Benchmark for C7H7Br (P21)

### Volume
| source | value | notes |
|---|---|---|
| r2SCAN+rVV10 | 10.4 Å³/atom | calculated |
| lab | 11.23 Å³/atom | 150 K, diffraction |